Simulation summary

| crystal | space group | functional | result | lab value |
|---|---|---|---|---|
| NiFeNbO4F2 | Pm | HSE06 | calculated bandgap energy 3.3 eV | - |
| alpha-Al4SiC4 | - | r²SCAN | shear elastic modulus 136 GPa; modulus of elasticity in tension 325 GPa; Poisson's coefficient ν 0.20; density 3.03 g/cm³; inverse volume compressibility 180 GPa; universal anisotropy index A^U 0.12 | density = 3.03 g/cm³ (hexagonal), bulk modulus = 182 GPa (powder, 295 K, energy-dispersive synchrotron X-ray diffraction to 6 GPa) |
| CuNi2S3 | Fdd2 | r²SCAN | magnetization M 0.0 Bohr magnetons per atom | - |
| K3Tl2RhO6 | C2/m | r²SCAN | formation energy from the elements -1.2 eV/atom | - |
| Ba3In2PuO9 | P-3m1 | r2SCAN shifted to the HSE06 gap | calculated E_onset − E_g 0.15 eV; direct absorption onset at α = 10 μm⁻¹ 3.83 eV; absorption coefficient at 589 nm from direct transitions 0.00 per μm; photovoltaic efficiency limit of a 0.5 μm film from direct optical transitions 5.7 % | - |
| La2AgAl4Ge3 | P-4m2 | r²SCAN | unscreened free-carrier plasma energy ħω_p 3.93 eV; smallest eigenvalue of the unscreened plasma frequency tensor 3.71 eV; position of the lowest plasmon resonance 14.08 eV; localised surface plasmon Q factor (−ε_1/ε_2) for 633 nm light 0.37; solar absorptance α_s (opaque) 35 %; daylight transmission at 10 nm thickness 22 % | - |
| Ca3Cu2In3 | C2/m | r²SCAN | bulk modulus K 43 GPa | - |
| copper antimony ditelluride | Pnma | r2SCAN+rVV10 | volume 29 Å³/atom | - |